First-principles data

At the PBEsol level, monoclinic Ge2Bi2SeSTe3 (space group Cm, #8) (external pressure of 4 GPa) shows a volume of 26.5 Å³/atom.

At the r2SCAN level, rhombohedral LaBa2SbO6 (space group R-3, #148) (+2% biaxial strain in (0001), no Poisson relaxation) shows a strain energy of 11.53 meV per atom and an average in-plane stress (tensile positive) of 5.435 GPa.

According to MACE-MPA-0 (machine-learned potential), O3-type CrNaS2 (space group R-3m, #166) (-2% (0001) biaxial strain) has a volume of 17.8 Å³/atom. When unstrained CrNaS2 (R-3m) is measured, the volume is 17.77 Å³/atom (300 K, diffraction).

According to GW (G0W0@PBE), α-Ga2O3 (space group R-3c, #167) has a calculated Eg of 4.53 eV. Measurements on Ga2O3 (R-3c) find a band gap of 5.1 eV (α, corundum).

According to LDA, orthorhombic ZnMg5Se6 (space group Cmmm, #65) has a hole effective mass (harmonic mean over directions) of 0.475 m_e.

According to SCAN, trigonal CuLi2I3 (space group P-3m1, #164) has a calculated Eg of 2.02 eV.

At the PBE level, tetragonal ordered GaP0.8As0.2 (space group I-4m2, #119) shows a ΔEf of -0.40 eV/atom.

At the BLYP level, NaAgCl2 (space group P4/mmm) shows a ΔEf of -1.33 eV/atom.

At the PBE level, trigonal TiO2 (space group P3_121, #152) (uniaxial strain ∥ [0001]: +1.5%) shows a volume of 20.2 Å³/atom. When unstrained TiO2 (P42/mnm) is measured, the volume is 10.41 Å³/atom (diffraction).

At the revPBE level, orthorhombic Re2TaTi (space group Pmmm, #47) (-1% (010) biaxial strain) shows a calculated Eg of 0.00 eV.

According to PBEsol, Ba2TiPbO6 (space group P4/mmm) has a volume of 14.1 Å³/atom.

At the PBEsol level, monoclinic Zr2N2O (space group P2_1/m, #11) shows a calculated lowest direct band-gap energy E_dir of 1.522 eV.

According to PBEsol, trigonal ordered Cd0.5Mg0.5S (space group P3m1, #156) has a volume of 23.7 Å³/atom.

At the rev-vdW-DF2 level, TaMoSTe3 (space group P3m1) shows a DOS near EF (about ±0.2 eV) of 0.616 states/eV per atom.

At the MACE-MPA-0 (machine-learned potential) level, CuAu-ordered Ga0.5Al0.5N (space group P-4m2, #115) shows a volume of 11.2 Å³/atom.

At the PBEsol level, rhombohedral AlFeBi2O6 (space group R3, #146) (+3% biaxial strain in (0001), no Poisson relaxation) (remark: not the ground state; doubtful: two programs disagree under PBEsol) shows a strain energy of 22.26 meV per atom.

According to PBE+D3, tetragonal CdSnO2 (space group P4mm, #99) (at the lattice parameters of SnZnO2) has a calculated Eg of 0.41 eV.

At the r2SCAN level, tetragonal ScLaMgO4 (space group I4mm, #107) (at the lattice parameters of MgLaLuO4) (remark: doubtful) shows a hole effective mass (harmonic mean over directions) of 1.855 m_e.

At the RPBE level, spinel In2CdO4 shows a volume of 15.1 Å³/atom. In the lab, it shows a volume of 13.75 Å³/atom (diffraction).

At the r2SCAN level, tetragonal SnRuPb2O6 (space group P4/mmm, #123) shows a calculated Eg of 0.00 eV.

According to PBEsol, orthorhombic CuNiCo (space group Imm2, #44) (+1.2% shear deformation between [010] and [100]) has an average distance from each atom to its closest neighbor of 2.447 Å, a shortest bond length from Cu to its first coordination sphere of 2.449 Å and a first-shell Cu bond distance (max.) of 2.498 Å.

According to AM05, tetragonal ScNaK2F6 (space group I4/mmm, #139) has a volume of 15.6 Å³/atom. Experiment gives ScNaK2F6 (Fm-3m) a volume of 15.20 Å³/atom (diffraction).

At the non-SCC DFTB (tight binding) level, orthorhombic tridymite (SiO2) (space group C222_1, #20) (+2% biaxial strain in (001), no Poisson relaxation) shows a strain energy of 2.663 meV per atom and an average in-plane stress (tensile positive) of 1.555 GPa.

According to SevenNet-l3i5 (machine-learned potential), monoclinic ordered LiTa0.5Nb0.5O3 (space group C2, #5) (-1% (100) biaxial strain) has a strain energy of 0.954 meV per atom and an average in-plane stress (tensile positive) of -1.225 GPa.

At the SevenNet-l3i5 (machine-learned potential) level, trigonal ZnCdSrAs2 (space group P3m1, #156) (+1% (0001) biaxial strain) (remark: without LO-TO splitting) shows a maximum zone-center phonon frequency (no LO-TO splitting) of 163 cm-1.

At the MACE-MPA-0 (machine-learned potential) level, monoclinic Nb2O5 (space group P2/m, #10) (remark: doubtful) shows a ΔEf of -2.72 eV/atom. Experiment gives it a formation enthalpy of -1899.5 kJ/mol (α, 298 K).

According to BLYP, C16 NiZr2 (-1.6% (001) biaxial strain) has a calculated Eg of 0.00 eV. In the lab, unstrained NiZr2 (I4/mcm) shows a band gap of 0 eV (a metal, no gap).

According to PBEsol, Y5Pb3 (space group P63/mcm) (+2% biaxial strain in the (10-10) plane) has a volume of 29.2 Å³/atom.

According to MACE-MPA-0 (machine-learned potential), tetragonal ordered PtIn1.5Ga0.5 (space group P-4m2, #115) has a lowest zone-centre optic mode frequency (negative when imaginary) of 63.38 cm-1.

According to PET-OMat-S (machine-learned potential), rhombohedral NbZrCN (space group R3m, #160) (+2% (0001) biaxial strain) has a volume of 12.2 Å³/atom.

At the TPSS level, hexagonal Mo2K3O7Cl (space group P6_3/mmc, #194) (remark: doubtful: it includes the strain energy of another functional's geometry) shows a ΔEf of -2.01 eV/atom.

According to PBE0, orthorhombic ordered Sn0.5Ge0.25Si0.25O2 (space group Pmmm, #47) has a calculated Eg of 3.69 eV.